DFT results

Within rigid-ion Morse (force field), BaSr2NiO4 (space group #15) is found to have a volume of 17 Å^3/atom.
Within r2SCAN meta-GGA, CsICl6 (space group R-3m) is found to have a volume of 33 Å^3/atom.
pyrite-type PtSb2 (space group #205) (-1.5% biaxial strain in the (001) plane) was studied in rev-vdW-DF2, where its volume equals 23 Å^3/atom. Experimentally, unstrained PtSb2 (Pa-3) has a volume of 22.28 Å³/atom (diffraction).
BaPtGaSn2 (space group #44) was studied in MACE-MPA-0 (machine-learned potential), where its volume equals 26 Å^3/atom.
CaScTeSe (space group R3m) was studied in PET-OMat-S (machine-learned potential), where its volume equals 26 Å^3/atom.
Within LAK, SrPdAu4 (space group #216) is found to have a volume of 22 Å^3/atom.
Within r2SCAN+rVV10, Ca2Rh3Co2B4 (space group #69) is found to have a volume of 13 Å^3/atom.
CuNb2S5O (space group #1) (+4.5% uniaxial strain along [010]) was studied in HSE06 hybrid DFT, where its volume equals 22 Å^3/atom.
ZnAl2Se4 (space group #121) (-1% biaxial strain in the (110) plane) was studied in r2SCAN meta-GGA, where its volume equals 24 Å^3/atom. Experimentally, unstrained ZnAl2Se4 (I-4) has a volume of 23.58 Å³/atom (diffraction).
Within PET-OMat-S (machine-learned potential), Cs2TeCl4IBr (space group #107) is found to have a volume of 39 Å^3/atom.
Within HSE06+D3(BJ), ZrSn3Se8 (space group #10) is found to have a volume of 25 Å^3/atom.
Within r2SCAN meta-GGA, Pd2LiCd5 (space group #65) is found to have a volume of 18 Å^3/atom.
cotunnite HfO2 was studied in TM, where its volume equals 10 Å^3/atom. In experiments on HfO2 (P21/c), the volume is 11.53 Å³/atom (diffraction).
NaSe3 (space group #44) was studied in HSE06 hybrid DFT, where its volume equals 28 Å^3/atom.
PtCoO2 (space group #166) (+3% biaxial strain in the (10-10) plane) was studied in optB86b-vdW, where its volume equals 11 Å^3/atom.
Within r2SCAN+rVV10, ZrMoSe2Te2 (space group #10) is found to have a volume of 26 Å^3/atom.